DFT results

Measurements on CO2 (alpha-CO2 (cubic), Pa-3) find a highest zone-centre phonon of 2344 cm⁻¹ (film, 65 K, infrared transmission spectroscopy). Within PBEsol+D3, tetragonal CO2 [P4_2/mnm] (at 4 GPa) (remark: without LO-TO splitting) is found to have a top zone-centre optical mode of 2346 cm^-1. monoclinic GaBr2I [C2/m] was studied in PET-OMat-S+D3(BJ) (machine-learned potential) (remark: without LO-TO splitting), where its top zone-centre optical mode equals 298 cm^-1. Within GGA-PBEsol, rhombohedral Ta7Mo [R-3m] (remark: without LO-TO splitting) is found to have a top zone-centre optical mode of 193 cm^-1. rhombohedral MgGa2S4 [R3m] was studied in SevenNet-0 (machine-learned potential) (remark: without LO-TO splitting), where its top zone-centre optical mode equals 382 cm^-1. rhombohedral Pt2Cu3Al2 [R3m] was studied in EAM (force field) (remark: doubtful: it relaxed to a cell whose proportions differ from the given one's by over 8%; without LO-TO splitting), where its top zone-centre optical mode equals 282 cm^-1. Measurements on C28H18N2O2 (P21/c) at ambient pressure find a highest zone-centre phonon of 3376 cm⁻¹ (powder, infrared absorption in KBr). Within rVV10, monoclinic C28H18N2O2 [P2_1/c] (at 3 GPa) (remark: without LO-TO splitting) is found to have a top zone-centre optical mode of 3396 cm^-1. tetragonal ordered Sn0.125Si0.875 [I-42m] (on the lattice of GeSi7) was studied in r²SCAN (remark: without LO-TO splitting), where its top zone-centre optical mode equals 544 cm^-1. Within SevenNet-0 (machine-learned potential), Lu3BiO6 [R-3] (remark: without LO-TO splitting) is found to have a top zone-centre optical mode of 581 cm^-1. Within PET-MAD-S 1.6 (machine-learned potential), orthorhombic TlInF2 [Amm2] (remark: without LO-TO splitting) is found to have a top zone-centre optical mode of 264 cm^-1. Within PET-OMat-S (machine-learned potential), a 2D sheet of NbS2 (-1% uniaxial strain in its plane, at right angles to a shortest lattice vector) (remark: without LO-TO splitting) is found to have a top zone-centre optical mode of 385 cm^-1. monoclinic C10H4Br2N4S4 [P2_1/c] was studied in r²SCAN+D3(BJ) (remark: without LO-TO splitting), where its top zone-centre optical mode equals 3224 cm^-1. Within r²SCAN, monoclinic LiBi4Sb3O14 [C2/c] (remark: without LO-TO splitting) is found to have a top zone-centre optical mode of 760 cm^-1. A 2D sheet of B2NSb (+0.75% biaxial strain in its plane) was studied in r²SCAN (remark: without LO-TO splitting), where its top zone-centre optical mode equals 1112 cm^-1. Within r²SCAN, trigonal Cd2Hg2SSe3 [P3m1] (remark: without LO-TO splitting) is found to have a top zone-centre optical mode of 254 cm^-1. Within GGA-PBEsol, rhombohedral MgCdHg2S4 [R3m] (remark: without LO-TO splitting) is found to have a top zone-centre optical mode of 352 cm^-1. Cd6STe5 [C2/m] was studied in MACE-MPA-0 (machine-learned potential) (remark: without LO-TO splitting), where its top zone-centre optical mode equals 164 cm^-1. monoclinic Bi4SiS4 [Cc] was studied in PET-OMat-S (machine-learned potential) (remark: without LO-TO splitting), where its top zone-centre optical mode equals 514 cm^-1. tetragonal HfZr2Pt4As4 [I-42m] was studied in PET-OMAD-S (machine-learned potential) (remark: without LO-TO splitting), where its top zone-centre optical mode equals 236 cm^-1. tetragonal Nb2MoGe2 [P4/mbm] was studied in PET-OMAD-S (machine-learned potential) (remark: without LO-TO splitting), where its top zone-centre optical mode equals 295 cm^-1. Within GGA-PBEsol, InAl11O17 [P63/mmc] (+2% biaxial strain in the (10-10) plane, other dimensions held) (remark: without LO-TO splitting) is found to have a top zone-centre optical mode of 927 cm^-1. Within GGA-PBEsol, trigonal UBi2O6 [P-3m1] (+3% biaxial strain in the (0001) plane) (remark: without LO-TO splitting) is found to have a top zone-centre optical mode of 642 cm^-1. MgAu2CoC [P4/mmm] was studied in SevenNet-l3i5 (machine-learned potential) (remark: without LO-TO splitting), where its top zone-centre optical mode equals 890 cm^-1. Within GGA-PBEsol, tetragonal MgCoCu2B [P4/mmm] (remark: without LO-TO splitting) is found to have a top zone-centre optical mode of 671 cm^-1. Within PET-OMat-S (machine-learned potential), Hg2Mn2SeTe3 [P3m1] (remark: without LO-TO splitting) is found to have a top zone-centre optical mode of 181 cm^-1. Within PET-OMat-S (machine-learned potential), tetragonal BaLaFe2O6 [P4/mmm] (remark: without LO-TO splitting) is found to have a top zone-centre optical mode of 525 cm^-1. SrW2O6 [P-31m] was studied in GGA-PBEsol (remark: without LO-TO splitting), where its top zone-centre optical mode equals 626 cm^-1. Li2RhGa [F-43m] (+2.4% biaxial strain in the (001) plane, other dimensions held) was studied in MACE-MPA-0 (machine-learned potential) (remark: without LO-TO splitting), where its top zone-centre optical mode equals 396 cm^-1. tetragonal VCu2Ge [I4/mmm] was studied in PET-OMat-S (machine-learned potential) (remark: without LO-TO splitting), where its top zone-centre optical mode equals 260 cm^-1. KBa2O6I [R-3] was studied in GGA-PBEsol (remark: without LO-TO splitting), where its top zone-centre optical mode equals 694 cm^-1. Within GGA-PBEsol, IrIn2 [Fm-3m] (remark: without LO-TO splitting) is found to have a top zone-centre optical mode of 151 cm^-1. Within B1WC, cubic CaTiIrAl [F-43m] (remark: without LO-TO splitting) is found to have a top zone-centre optical mode of 336 cm^-1. orthorhombic V5CrMn6 [Immm] was studied in MACE-MPA-0 (machine-learned potential) (remark: without LO-TO splitting), where its top zone-centre optical mode equals 307 cm^-1.